Simulation summary

| crystal | symmetry | case | method | remark | highest optical phonon frequency at Γ [cm⁻¹] | measured |
|---|---|---|---|---|---|---|
| LaYHgZn | F-43m, No. 216 | - | GGA-PBEsol | without LO-TO splitting | 130 | - |
| SrV2PdO8 | P-3 | - | GGA-PBEsol | without LO-TO splitting | 943 | - |
| NbTi2RuN4 | P3m1, No. 156 | - | PET-MAD-S 1.6 (machine-learned potential) | without LO-TO splitting | 667 | - |
| AuZn4 | I4/mmm | - | MACE-MPA-0 (machine-learned potential) | without LO-TO splitting | 171 | - |
| Sc2Ir | I4/mmm, No. 139 | - | HSE | without LO-TO splitting | 291 | - |
| MgPdGa | I4mm, No. 107 | - | GGA-PBEsol | without LO-TO splitting | 295 | - |
| Ag8CuNi | Cmmm, No. 65 | biaxially strained by +3% in the (001) plane, cell otherwise fixed | r²SCAN | without LO-TO splitting | 176 | - |
| TlCuS | P4/nmm, No. 129 | constrained to the TlCuSe lattice | LDA | without LO-TO splitting | 269 | - |
| TaNb5S6 | P-31m, No. 162 | ε_biax = +2% in the (0001) plane | r²SCAN | without LO-TO splitting | 367 | - |
| GeBi2Te4 | R-3m, No. 166 | -3.6% strain along [1-100], no Poisson relaxation | r2SCAN+rVV10 | without LO-TO splitting | 160 | unstrained GeBi2Te4 (R-3m): highest zone-centre phonon = 152 cm⁻¹ (single crystal, 300 K, Raman scattering) |
| ordered Mg0.5Zn0.5I | P63/mmc, No. 194 | - | GGA-PBEsol | without LO-TO splitting | 296 | - |
| SrLaAu2P2 | P-3m1 | on the lattice of SrLaPt2P2 | HSE | without LO-TO splitting | 309 | - |
| Ca2RuZn6 | P-3m1, No. 164 | - | SevenNet-l3i5 (machine-learned potential) | without LO-TO splitting | 211 | - |
| Ga2AlN2Sb | P3m1 | - | HSE | without LO-TO splitting | 696 | - |
| Cd3In3P3Se2S | Cm | at 1.5 GPa | SevenNet-l3i5 (machine-learned potential) | without LO-TO splitting | 324 | - |
| Sn2AlTaO6 | R-3 | - | HSE | without LO-TO splitting | 847 | - |